DFT results

[DFT-PBEsol] Zr8Ir5RhMn2 [Cm]: V/N = 17.7 Å³ per atom
[DFT-PBEsol] cubic Cr5CuSe8 [#216], +2.4% isotropic strain within the (001) plane: V/N = 19.9 Å³ per atom
[PET-OMat-S+D3(BJ) (machine-learned potential)] HfSe2 [R-3m]: V/N = 24.5 Å³ per atom
[vdW-DF-C09] 1T-NbSe2 [P-3m1]: V/N = 21.5 Å³ per atom; vs measured: NbSe2 (P-6m2): volume = 21.56 Å³/atom (diffraction)
[rVV10] monoclinic C4H3BrN2 [#14], P = 6 GPa: V/N = 9.8 Å³ per atom; vs measured: C4H3BrN2 (P21/c) at ambient pressure: volume = 12.61 Å³/atom (193 K, diffraction)
[PET-MAD-S 1.6 (machine-learned potential)] orthorhombic Sn2ZnSr [#63]: V/N = 27.4 Å³ per atom
[DFT-PBEsol] NaCl-type CdSe: V/N = 22.3 Å³ per atom; vs measured: CdSe (P63mc): volume = 28.05 Å³/atom (diffraction)
[DFT (r2SCAN)] rhombohedral CuGeAsSe [#160]: V/N = 21.8 Å³ per atom
[DFT-PBEsol] cubic FeMg2H6 [#225]: V/N = 7.1 Å³ per atom; vs measured: volume = 7.38 Å³/atom (diffraction)
[DFT-PBEsol] tetragonal Pd9Mn7 [#139], -1.2% isotropic strain within the (110) plane (remark: not the ground state): V/N = 14.2 Å³ per atom
[PET-OMat-S (machine-learned potential)] anti-CdI2-type Ti2O [#164], uniaxial strain ∥ [0001]: -0.5%: V/N = 12.3 Å³ per atom
[DFT (LDA)] TiMnIrPt [Pmmm]: V/N = 13.4 Å³ per atom